First-principles data

At the hybrid DFT (HSE06) level, MoP (molybdenum phosphide) [No. 63] (remark: without LO-TO splitting) shows a highest phonon wavenumber at q = 0 (without LO–TO splitting) of 455 cm^-1. Measurements on MoP (P-6m2) find a highest zone-centre phonon of 409 cm⁻¹ (single crystal, Raman at room temperature).

At the DFT (PBEsol) level, HgScAu<sub>2</sub>Si<sub>2</sub> [No. 187] (biaxially strained by +3% in the (0001) plane) (remark: without LO-TO splitting) shows a highest phonon wavenumber at q = 0 (without LO–TO splitting) of 293 cm^-1.

At the PET-MAD-S 1.6 (machine-learned potential) level, In<sub>4</sub>NP<sub>2</sub>Sb [No. 156] (remark: without LO-TO splitting) shows a highest phonon wavenumber at q = 0 (without LO–TO splitting) of 525 cm^-1.

At the MACE-MPA-0 (machine-learned potential) level, MoSi2-type Au2Al [I4/mmm] (-1% biaxial strain in the (001) plane) (remark: without LO-TO splitting) shows a highest phonon wavenumber at q = 0 (without LO–TO splitting) of 180 cm^-1.

According to WC, SrGeSSe [No. 123] (remark: without LO-TO splitting) has a highest phonon wavenumber at q = 0 (without LO–TO splitting) of 276 cm^-1.

At the DFT (r2SCAN) level, Zr<sub>2</sub>Pt<sub>2</sub>GePb [No. 160] (remark: without LO-TO splitting) shows a highest phonon wavenumber at q = 0 (without LO–TO splitting) of 231 cm^-1.

According to PET-OMAD-S (machine-learned potential), RbMgSbI<sub>6</sub> [No. 149] (2 GPa) (remark: without LO-TO splitting) has a highest phonon wavenumber at q = 0 (without LO–TO splitting) of 237 cm^-1.

According to PET-OMat-S (machine-learned potential), V3Mo2 [R-3m] (at 3 GPa) (remark: without LO-TO splitting) has a highest phonon wavenumber at q = 0 (without LO–TO splitting) of 269 cm^-1.